Within optPBE-vdW, ReRuFeAl (No. 216) is found to have a second-order elastic constant C12 of 224.9 GPa, a second-order elastic constant C44 of 102.1 GPa, a largest local spin magnetic moment μ_spin of 1.568 μ_B and a Voigt-Reuss-Hill Poisson ratio ν_VRH of 0.417. Within r2SCAN meta-GGA, Heusler MnRu2Sb is found to have a second-order elastic constant C12 of 154.6 GPa, a second-order elastic constant C44 of 123.7 GPa, a largest local spin magnetic moment μ_spin of 3.837 μ_B, a Voigt-Reuss-Hill Poisson ratio ν_VRH of 0.284, an aggregate compressional wave velocity V_P of 5.816 km/s and an isotropic aggregate V_S of 3.196 km/s. Experiment gives MnRu2Sb (Fm-3m) an ordered moment of 4.4 μB (for Mn, neutron diffraction). FePd3 (No. 139) was studied in DFT-LDA, where its second-order elastic constant C12 equals 196.0 GPa, its second-order elastic constant C13 equals 189.5 GPa, its second-order elastic constant C33 equals 290.5 GPa, its second-order elastic constant C44 equals 115.6 GPa, its largest local spin magnetic moment μ_spin equals 3.162 μ_B and its magnetocrystalline anisotropy K per atom (K > 0 for an easy axis) equals -0.046 meV per atom. Measurements on FePd3 (ordered, Pm-3m) find an ordered moment of 3.1 μB (for Fe). CoPt3 (No. 221) was studied in optB88-vdW, where its second-order elastic constant C12 equals 183.7 GPa, its second-order elastic constant C44 equals 101.6 GPa, its largest local spin magnetic moment μ_spin equals 1.912 μ_B, its Voigt-Reuss-Hill Poisson ratio ν_VRH equals 0.337, its aggregate compressional wave velocity V_P equals 4.272 km/s and its isotropic aggregate V_S equals 2.118 km/s. As measured, it has a C44 of 102 GPa (L12 ordered (Cu3Au type), single crystal, 300 K, inelastic neutron scattering) and an ordered moment of 1.64 μB (for Co, polarized neutron diffraction). Within rVV10, CuCoSe2 (P-4m2) (remark: not the ground state) is found to have a second-order elastic constant C12 of 13.85 GPa, a second-order elastic constant C13 of 19.18 GPa, a second-order elastic constant C33 of 39.44 GPa, a second-order elastic constant C44 of 9.44 GPa, a largest local spin magnetic moment μ_spin of 1.555 μ_B and a Voigt-Reuss-Hill Poisson ratio ν_VRH of 0.292. Sr2FeTaO6 (Fm-3m) was studied in DFT (PBEsol), where its second-order elastic constant C12 equals 107.3 GPa, its second-order elastic constant C44 equals 88.68 GPa and its largest local spin magnetic moment μ_spin equals 3.868 μ_B. Within r2SCAN meta-GGA, MnPtCoAl (No. 216) is found to have a second-order elastic constant C12 of 151.9 GPa, a second-order elastic constant C44 of 128.1 GPa, a largest local spin magnetic moment μ_spin of 3.646 μ_B, a Voigt-Reuss-Hill Poisson ratio ν_VRH of 0.295, an aggregate compressional wave velocity V_P of 5.364 km/s and an isotropic aggregate V_S of 2.894 km/s. Within DFT (PBEsol), Rh2CoIn (I4/mmm) is found to have a second-order elastic constant C12 of 166.4 GPa, a second-order elastic constant C13 of 193.2 GPa, a second-order elastic constant C33 of 238.2 GPa, a second-order elastic constant C44 of 96.72 GPa, a largest local spin magnetic moment μ_spin of 1.906 μ_B and a Voigt-Reuss-Hill Poisson ratio ν_VRH of 0.381. Within DFT (PBEsol), Co3Bi (No. 139) is found to have a second-order elastic constant C12 of 143.6 GPa, a second-order elastic constant C13 of 148.4 GPa, a second-order elastic constant C33 of 210.0 GPa, a second-order elastic constant C44 of 73.34 GPa, a largest local spin magnetic moment μ_spin of 1.247 μ_B and a Voigt-Reuss-Hill Poisson ratio ν_VRH of 0.344. Within r2SCAN meta-GGA, MoPt3 (No. 221) is found to have a second-order elastic constant C12 of 214.8 GPa, a second-order elastic constant C44 of 138.5 GPa, a largest local spin magnetic moment μ_spin of 1.717 μ_B, a Voigt-Reuss-Hill Poisson ratio ν_VRH of 0.319, an aggregate compressional wave velocity V_P of 4.747 km/s and an isotropic aggregate V_S of 2.449 km/s. ScIrCoGe (No. 216) (constrained to the ScIrCoSn lattice) was studied in r2SCAN meta-GGA, where its second-order elastic constant C12 equals 76.93 GPa, its second-order elastic constant C44 equals 38.79 GPa, its largest local spin magnetic moment μ_spin equals 1.479 μ_B, its Voigt-Reuss-Hill Poisson ratio ν_VRH equals 0.337, its aggregate compressional wave velocity V_P equals 3.917 km/s and its isotropic aggregate V_S equals 1.942 km/s. VC (P-6m2) was studied in DFT (PBEsol), where its second-order elastic constant C12 equals 173.1 GPa, its second-order elastic constant C13 equals 158.3 GPa, its second-order elastic constant C33 equals 707.4 GPa, its second-order elastic constant C44 equals 119.4 GPa, its largest local spin magnetic moment μ_spin equals 0.419 μ_B and its Voigt-Reuss-Hill Poisson ratio ν_VRH equals 0.278. As measured, VC (cubic, Fm-3m) has a Poisson's ratio of 0.22.